compound  space group  system  theory  volume [Å3/atom]  lab value
Cd2 Hg1 Te4 Zn1  #156  P3m1 order with 30% unlike pairs  PBEsol  32.7  -
Cr$_{2}$AlB$_{2}$ MAB phase  -  -  r2SCAN  9.3  -
SnSi3  P3m1  -  PBEsol  23.3  -
C1 Hf5 N4  #166  +1% biaxial strain in the (0001) plane  PET-OMAD-S (machine-learned potential)  11.7  -
Cd2SnGeO6  R3  -  PBEsol  11.4  -
Au1 Er1 F2 H2  #160  -  PBE+D3(BJ)  14.7  -
Mg1 O1  -  -  PBE  9.6  volume = 9.44 Å³/atom (diffraction)
AlB2-type HfB$_{2}$  #191  -  rSCAN  9.9  volume = 9.90 Å³/atom (diffraction)
PbGeBiAs  R3m  -0.75% biaxial strain in the (10-10) plane  rev-vdW-DF2  28.7  -
Cd4 S5 Te1 Zn2  #156  at 0.5 GPa  PBE  25.3  -
L12 TiZn$_{3}$  #221  -  SevenNet-0 (machine-learned potential)  15.1  volume = 15.20 Å³/atom (diffraction)
YFe2Si2  I4/mmm  +1% biaxial strain in the (001) plane  PBEsol  14.7  -
Mo1 O6 W1  #123  P4/mmm order with 67% unlike pairs  PBEsol  13.7  -
Cu5Co3  P-6m2  at 12 GPa  MEAM (force field)  12.0  -
Hf1 O4 Zr1  #115  +2.4% uniaxial strain along [001]  PET-MAD-S 1.6 (machine-learned potential)  11.4  -
BaAlSiH  P3m1  -  PBEsol+D3(BJ)  19.6  -
Ru1 Si1  #194  -  PBEsol  14.1  -
Bi1 Sb1 Te3  #160  -  PBE+D3  33.9  -
La1 Mn1 Zn2  #123  -3% uniaxial strain along [100]  PBEsol  18.2  -
Se1 Te1 Ti1  #156  -  rev-vdW-DF2  24.2  -
Nb1 O6 Sr2 Ti1  #123  -3% uniaxial strain along [100]  SevenNet-0 (machine-learned potential)  12.8  -
TaWN2  P3m1  +1% biaxial strain in the (11-20) plane  PET-OMat-S (machine-learned potential)  12.6  -
Fe1 Pd1 Sc1  #74  -  PET-OMat-S (machine-learned potential)  16.0  -
Si2GeSn  Cm  -0.5% uniaxial strain along [100]  PBEsol  23.6  -